First-principles data

Task: estimate the DFT (r2SCAN) result for AgPd3 (Pm-3m).
Answer: ħω_p (intraband, unscreened) 6.47 eV, lowest volume plasmon energy Ep 7.36 eV, negative of the ratio of the real to the imaginary part of the permittivity at 633 nm 0.61, solar energy absorption of an opaque layer 30 %, luminous transmittance of a 10 nm thick film 26 % and average interband dielectric loss factor ε″ over the 800–2500 nm band 30

Task: estimate the DFT (r2SCAN) result for ordered BaGa1.5Al2.5 (P-4m2).
Answer: Drude plasma energy ħΩ_p 3.51 eV, RMS Fermi velocity 6.96 ×10⁵ m/s, product of electrical resistivity ρ and carrier mean free path λ 29.8 ×10⁻¹⁶ Ω m², lowest free-carrier plasma energy 1.83 eV, max. plasma freq. 4.10 eV and figure of merit ρλ along the optimal transport axis 22.4 ×10⁻¹⁶ Ω m²

Task: estimate the DFT (r2SCAN) result for BaTe3O8 (C2/c).
Answer: compression modulus 39 GPa

Q: What does r2SCAN+rVV10 give for AsPS3 (Ima2)?
A: The average As Bader charge is 0.77 e, the average P Bader charge is 1.32 e and the average S Bader charge is -0.70 e.

Task: estimate the r2SCAN+U+rVV10 result for K2CoBr2Cl4 (C2/m).
Answer: n(K 3p) per atom summed over filled states 6.0, barycentre of the filled part of the K 3p band referenced to the Fermi energy -11.94 eV, n(Co 3d) per atom summed over filled states 7.2, barycentre of the filled part of the Co 3d band referenced to the Fermi energy -3.71 eV, n(Br 4p) per atom summed over filled states 5.4 and barycentre of the filled part of the Br 4p band referenced to the Fermi energy -1.51 eV

Q: What does DFT (r2SCAN) give for ordered LaMg0.5Zn0.5 (P4/mmm)?
A: The elastic constant C11 is 80.6 GPa, the elastic constant C12 is 6.1 GPa, the elastic constant C13 is 32.6 GPa, the elastic constant C33 is 56.5 GPa, the elastic constant C44 is 37.5 GPa and the elastic constant C66 is 9.4 GPa.

Task: estimate the DFT (r2SCAN) result for Ca2CuRuO6 (C2).
Answer: formation enthalpy -1.90 eV per atom

Q: What does DFT (r2SCAN) give for Au2Ba6PdRh (R3)?
A: The average Ba Bader charge is 1.04 e, the average Rh Bader charge is -1.84 e, the average Pd Bader charge is -1.57 e and the average Au Bader charge is -1.41 e.

Task: estimate the DFT (r2SCAN) result for IrNbNi2 (P4/mmm).
Answer: g(EF) 0.33 per eV per atom

Q: What does r2SCAN+rVV10 give for Cs3Nb2AsSe11 (Cc)?
A: The average electron effective mass is 1.90 m_0.

Q: What does r2SCAN+rVV10 give for C24H28LiN8PrS4 (I-4) (remark: 4f levels left out)?
A: The band gap pressure coefficient is -64.6 meV/GPa, the calculated V(dE_g/dV) is 1.06 eV, the calculated slope of the minimum direct gap vs. ln(V/V0) is 1.06 eV and the incompressibility K is 16.4 GPa.

Q: What does r2SCAN+U give for Cr2O11Te4 (P21/c)?
A: The magnitude of the Cr spin magnetic moment with spin-orbit coupling is 2.40 μ_B.

Task: estimate the DFT (r2SCAN) result for Sc2Ni2Al (C2/c).
Answer: absorptive part of the interband relative permittivity at 0.5 eV 75, absorptive part of the interband relative permittivity at 0.75 eV 51, absorptive part of the interband relative permittivity at 1 eV 39, absorptive part of the interband relative permittivity at 1.25 eV 30, absorptive part of the interband relative permittivity at 1.5 eV 24 and absorptive part of the interband relative permittivity at 2 eV 17

Q: What does DFT (r2SCAN) give for lanthanum fluorosulfide (LaSF) (Pnma)?
A: The volume is 22.7 Å3/atom.
In experiments on LaSF (P4/nmm), the volume is 18.96 Å³/atom (diffraction).

Q: What does r2SCAN shifted to the HSE06 gap+SOC give for K2O7Pb2Ti2 (P-3)?
A: The refractive index at 589 nm (E ⊥ c) is 2.04 and the c-axis refractive index at 589 nm is 1.92.

Task: estimate the DFT (r2SCAN) result for B2BaMgO5 (C2).
Answer: elastic constant C44 13.7 GPa, elastic constant C55 31.9 GPa, elastic constant C66 32.5 GPa, elastic constant C15 -22.3 GPa, elastic constant C25 3.1 GPa and elastic constant C35 1.9 GPa

Task: estimate the DFT (r2SCAN) result for FH2O2Sm (P21/m).
Answer: average electron effective mass 0.66 m_0

Task: estimate the DFT (r2SCAN) result for Ir3PdY4 (P4/mmm).
Answer: g(EF) 0.44 per eV per atom

Q: What does DFT (r2SCAN) give for MnNi2 (Cmcm)?
A: The absorptive part of the interband relative permittivity at 3 eV is 17 and the absorptive part of the interband relative permittivity at 5 eV is 7.0.

Q: What does DFT (r2SCAN) give for Ni6Si4Zr (P-6m2)?
A: The average Zr Bader charge is 1.70 e, the average Ni Bader charge is -0.44 e and the average Si Bader charge is 0.24 e.

Q: What does r2SCAN+rVV10 give for AuGa4Se7 (Pmn21)?
A: The Ga–Se nearest-neighbor distance is 2.36 Å and the Au–Se nearest-neighbor distance is 2.46 Å.

Task: estimate the DFT (r2SCAN) result for SrCaZn2 (Amm2).
Answer: volume 28.8 Å3/atom

Task: estimate the r2SCAN+SOC result for Ba2PaSb3 (C2/m).
Answer: valence-band spin splitting Δv 0.00 meV, valence-band spin-splitting coefficient α 0.00 eV Å, spin-splitting energy ΔE (CB) 0.00 meV and spin-splitting coefficient α for conduction electrons 0.00 eV Å

Q: What does DFT (r2SCAN) give for AuIn4Pd (P4/mmm)?
A: The absorption cross section per unit volume of a small sphere in water from 400 to 700 nm is 13 μm²/μm³ and the absorption cross section per unit volume of a small sphere in water from 700 to 1350 nm is 3.6 μm²/μm³.

Task: estimate the DFT (r2SCAN) result for AgGa3Mg2 (Fmmm).
Answer: Drude plasma energy ħΩ_p 6.92 eV, RMS Fermi velocity 10.3 ×10⁵ m/s, product of electrical resistivity ρ and carrier mean free path λ 11.4 ×10⁻¹⁶ Ω m², lowest free-carrier plasma energy 5.68 eV, max. plasma freq. 8.75 eV and figure of merit ρλ along the optimal transport axis 7.94 ×10⁻¹⁶ Ω m²

Q: What does hybrid DFT (HSE06) give for ordered Ba2SeI0.5Br0.5 (P2/m)?
A: The calculated electronic band gap is 0.00 eV.

Task: estimate the r2SCAN+U result for sigma-nickel pyrophosphate.
Answer: logarithmic derivative of the magnetic moment with respect to volume 0.01 and incompressibility K 136 GPa

Q: What does DFT (r2SCAN) give for SrZnGe (P63/mmc)?
A: The solar energy absorption of an opaque layer is 53 %, the luminous transmittance of a 10 nm thick film is 21 %, the width of the energy range where the principal components of Re ε differ in sign is 0.00 eV and the average interband dielectric loss factor ε″ over the 800–2500 nm band is 8.1.

Task: estimate the r2SCAN+rVV10 result for vanadyl phosphate (VO(PO4)) (P4/nmm).
Answer: electron effective mass in the ab plane 2.0 m_0 and electron effective mass along c 6.2 m_0

Q: What does DFT (r2SCAN) give for AmCuSe2 (P3m1)?
A: The density of states at the Fermi energy including spin-orbit interaction is 0.72 per eV per atom.

Task: estimate the r2SCAN+SOC result for LiRuSiTa (F-43m).
Answer: Eg (r2SCAN+SOC) 0.72 eV

Q: What does DFT (r2SCAN) give for Y6C2S (C2/m) (remark: metallic, and in good metals electrons carry most of the heat)?
A: The B/G is 1.85, the longitudinal elastic wave velocity (vl) is 4.96 km s⁻¹, the vt is 2.78 km s⁻¹, the Debye sound velocity vD is 3.09 km s⁻¹, the characteristic Debye temperature Θ is 319 K and the κ_min is 0.70 W/(m K).